Computed values

At the r2SCAN level, LiNbO5Te in P21, monoclinic (window: 120 400) shows a wavenumber of the most intense Raman band in the 120–400 cm⁻¹ region of 243 cm-1, a dS/dΩ of the strongest Raman line within 120–400 cm⁻¹ of 215.9 10⁻⁹ per cm and steradian, a Raman efficiency summed over all non-longitudinal modes between 120 and 400 cm⁻¹ of 1544.7 10⁻⁹ per cm and steradian, a fraction of the full spectrum's integrated Raman intensity due to the strongest line from 120 to 400 cm⁻¹ of 6 % and a maximum zone-center phonon frequency without the nonanalytic correction of 890 cm-1. According to r2SCAN, MgNaNbO4 in P3, trigonal (remark: with a line 96% as strong at 223 cm⁻¹) has a wavenumber of the most intense Raman band in the 120–400 cm⁻¹ region of 204 cm-1. According to r2SCAN+rVV10, O5STi in P4/n, tetragonal (remark: with a line 97% as strong at 358 cm⁻¹) has a wavenumber of the most intense Raman band in the 120–400 cm⁻¹ region of 287 cm-1. According to r2SCAN, Ba2F2Se3Si in Pnma, orthorhombic (window: 120 400) has a wavenumber of the most intense Raman band in the 120–400 cm⁻¹ region of 212 cm-1, a dS/dΩ of the strongest Raman line within 120–400 cm⁻¹ of 313.1 10⁻⁹ per cm and steradian, a Raman efficiency summed over all non-longitudinal modes between 120 and 400 cm⁻¹ of 915.7 10⁻⁹ per cm and steradian, a fraction of the full spectrum's integrated Raman intensity due to the strongest line from 120 to 400 cm⁻¹ of 27 % and a maximum zone-center phonon frequency without the nonanalytic correction of 495 cm-1. At the r2SCAN level, Ca5MgO18Ti6 in P3, trigonal (window: 120 400) shows a wavenumber of the most intense Raman band in the 120–400 cm⁻¹ region of 329 cm-1, a dS/dΩ of the strongest Raman line within 120–400 cm⁻¹ of 140.2 10⁻⁹ per cm and steradian, a Raman efficiency summed over all non-longitudinal modes between 120 and 400 cm⁻¹ of 561.1 10⁻⁹ per cm and steradian, a fraction of the full spectrum's integrated Raman intensity due to the strongest line from 120 to 400 cm⁻¹ of 14 % and a maximum zone-center phonon frequency without the nonanalytic correction of 772 cm-1. At the r2SCAN level, KO12Th2V3 in C2/c, monoclinic (remark: with a line 91% as strong at 356 cm⁻¹) shows a wavenumber of the most intense Raman band in the 120–400 cm⁻¹ region of 326 cm-1. At the PBEsol level, AcIF2 in R-3m (window: 120 400) shows a wavenumber of the most intense Raman band in the 120–400 cm⁻¹ region of 135 cm-1, a dS/dΩ of the strongest Raman line within 120–400 cm⁻¹ of 159.4 10⁻⁹ per cm and steradian, a Raman efficiency summed over all non-longitudinal modes between 120 and 400 cm⁻¹ of 226.1 10⁻⁹ per cm and steradian, a Raman peak area ratio A(strongest, 120–400 cm⁻¹)/A(total above 50 cm⁻¹) for non-LO modes of 34 % and a maximum zone-center phonon frequency without the nonanalytic correction of 328 cm-1. At the optB86b-vdW level, Cl3In in C2/m, monoclinic (window: 120 400) shows a wavenumber of the most intense Raman band in the 120–400 cm⁻¹ region of 259 cm-1 and a maximum zone-center phonon frequency without the nonanalytic correction of 276 cm-1. At the LDA level, CKNO in R3m, rhombohedral (window: 120 400) shows a wavenumber of the most intense Raman band in the 120–400 cm⁻¹ region of 136 cm-1, a dS/dΩ of the strongest Raman line within 120–400 cm⁻¹ of 217.2 10⁻⁹ per cm and steradian, a Raman efficiency summed over all non-longitudinal modes between 120 and 400 cm⁻¹ of 248.1 10⁻⁹ per cm and steradian, a Raman peak area ratio A(strongest, 120–400 cm⁻¹)/A(total above 50 cm⁻¹) for non-LO modes of 70 % and a maximum zone-center phonon frequency without the nonanalytic correction of 2239 cm-1. According to r2SCAN+D4, BiCl3 in P63, hexagonal (window: 120 400) has a wavenumber of the most intense Raman band in the 120–400 cm⁻¹ region of 238 cm-1, a dS/dΩ of the strongest Raman line within 120–400 cm⁻¹ of 993.8 10⁻⁹ per cm and steradian, a Raman efficiency summed over all non-longitudinal modes between 120 and 400 cm⁻¹ of 2345.6 10⁻⁹ per cm and steradian, a fraction of the full spectrum's integrated Raman intensity due to the strongest line from 120 to 400 cm⁻¹ of 15 % and a maximum zone-center phonon frequency without the nonanalytic correction of 275 cm-1. At the r2SCAN level, BrF3Pb2 in C2/m, monoclinic (remark: with a line 89% as strong at 280 cm⁻¹) shows a wavenumber of the most intense Raman band in the 120–400 cm⁻¹ region of 147 cm-1. According to PBEsol, BaHCl in P4/nmm (window: 120 400) has a wavenumber of the most intense Raman band in the 120–400 cm⁻¹ region of 152 cm-1, a dS/dΩ of the strongest Raman line within 120–400 cm⁻¹ of 76.8 10⁻⁹ per cm and steradian, a Raman efficiency summed over all non-longitudinal modes between 120 and 400 cm⁻¹ of 122.5 10⁻⁹ per cm and steradian, a Raman peak area ratio A(strongest, 120–400 cm⁻¹)/A(total above 50 cm⁻¹) for non-LO modes of 13 % and a maximum zone-center phonon frequency without the nonanalytic correction of 889 cm-1. According to r2SCAN, CsO3Ta in Fd-3m, cubic (remark: with a line 96% as strong at 342 cm⁻¹) has a wavenumber of the most intense Raman band in the 120–400 cm⁻¹ region of 368 cm-1. According to r2SCAN, KNbO3 in C2/m, monoclinic (window: 120 400) (remark: with a line 94% as strong at 386 cm⁻¹) has a wavenumber of the most intense Raman band in the 120–400 cm⁻¹ region of 294 cm-1. At the r2SCAN level, La2Mo4O16Pb in C2, monoclinic (window: 120 400) shows a wavenumber of the most intense Raman band in the 120–400 cm⁻¹ region of 318 cm-1, a dS/dΩ of the strongest Raman line within 120–400 cm⁻¹ of 200.0 10⁻⁹ per cm and steradian, a Raman efficiency summed over all non-longitudinal modes between 120 and 400 cm⁻¹ of 827.0 10⁻⁹ per cm and steradian, a fraction of the full spectrum's integrated Raman intensity due to the strongest line from 120 to 400 cm⁻¹ of 11 % and a maximum zone-center phonon frequency without the nonanalytic correction of 917 cm-1. At the PBEsol level, Cl3LiPb in Cmcm, orthorhombic (window: 120 400) shows a wavenumber of the most intense Raman band in the 120–400 cm⁻¹ region of 196 cm-1, a dS/dΩ of the strongest Raman line within 120–400 cm⁻¹ of 402.6 10⁻⁹ per cm and steradian, a Raman efficiency summed over all non-longitudinal modes between 120 and 400 cm⁻¹ of 783.1 10⁻⁹ per cm and steradian, a Raman peak area ratio A(strongest, 120–400 cm⁻¹)/A(total above 50 cm⁻¹) for non-LO modes of 43 % and a maximum zone-center phonon frequency without the nonanalytic correction of 360 cm-1. According to r2SCAN, CsMo2O8Y in P-3m1, trigonal (remark: with a line 89% as strong at 348 cm⁻¹) has a wavenumber of the most intense Raman band in the 120–400 cm⁻¹ region of 315 cm-1. According to PBEsol, ilmenite LiNbO3 (window: 120 400) has a wavenumber of the most intense Raman band in the 120–400 cm⁻¹ region of 262 cm-1, a dS/dΩ of the strongest Raman line within 120–400 cm⁻¹ of 178.9 10⁻⁹ per cm and steradian, a Raman efficiency summed over all non-longitudinal modes between 120 and 400 cm⁻¹ of 529.5 10⁻⁹ per cm and steradian, a fraction of the full spectrum's integrated Raman intensity due to the strongest line from 120 to 400 cm⁻¹ of 11 % and a maximum zone-center phonon frequency without the nonanalytic correction of 773 cm-1. Experiment gives it a highest zone-centre phonon of 738 cm⁻¹ (powder, Raman scattering). At the r2SCAN+rVV10 level, Hg2O7S2 in C2/c, monoclinic (window: 120 400) shows a wavenumber of the most intense Raman band in the 120–400 cm⁻¹ region of 188 cm-1, a dS/dΩ of the strongest Raman line within 120–400 cm⁻¹ of 136.3 10⁻⁹ per cm and steradian, a Raman efficiency summed over all non-longitudinal modes between 120 and 400 cm⁻¹ of 224.3 10⁻⁹ per cm and steradian, a fraction of the full spectrum's integrated Raman intensity due to the strongest line from 120 to 400 cm⁻¹ of 17 % and a maximum zone-center phonon frequency without the nonanalytic correction of 1294 cm-1. According to r2SCAN+rVV10, Cl6Cs2InNa in Fm-3m, cubic (remark: with a line 91% as strong at 298 cm⁻¹) has a wavenumber of the most intense Raman band in the 120–400 cm⁻¹ region of 139 cm-1. At the PBEsol level, Sr2(BN2)(N3) in R-3m (window: 120 400) shows a wavenumber of the most intense Raman band in the 120–400 cm⁻¹ region of 150 cm-1, a dS/dΩ of the strongest Raman line within 120–400 cm⁻¹ of 710.6 10⁻⁹ per cm and steradian, a Raman efficiency summed over all non-longitudinal modes between 120 and 400 cm⁻¹ of 967.7 10⁻⁹ per cm and steradian, a fraction of the full spectrum's integrated Raman intensity due to the strongest line from 120 to 400 cm⁻¹ of 33 % and a maximum zone-center phonon frequency without the nonanalytic correction of 2166 cm-1. At the r2SCAN level, schafarzikite-type MgO4Sb2 (window: 120 400) shows a wavenumber of the most intense Raman band in the 120–400 cm⁻¹ region of 299 cm-1, a dS/dΩ of the strongest Raman line within 120–400 cm⁻¹ of 359.6 10⁻⁹ per cm and steradian, a Raman efficiency summed over all non-longitudinal modes between 120 and 400 cm⁻¹ of 854.3 10⁻⁹ per cm and steradian, a fraction of the full spectrum's integrated Raman intensity due to the strongest line from 120 to 400 cm⁻¹ of 22 % and a maximum zone-center phonon frequency without the nonanalytic correction of 751 cm-1. At the r2SCAN level, F3InK in P-1, triclinic (remark: with a line 98% as strong at 140 cm⁻¹) shows a wavenumber of the most intense Raman band in the 120–400 cm⁻¹ region of 178 cm-1. At the r2SCAN level, La2MoO6 in I41/acd, tetragonal (window: 120 400) (remark: with a line 82% as strong at 207 cm⁻¹) shows a wavenumber of the most intense Raman band in the 120–400 cm⁻¹ region of 279 cm-1.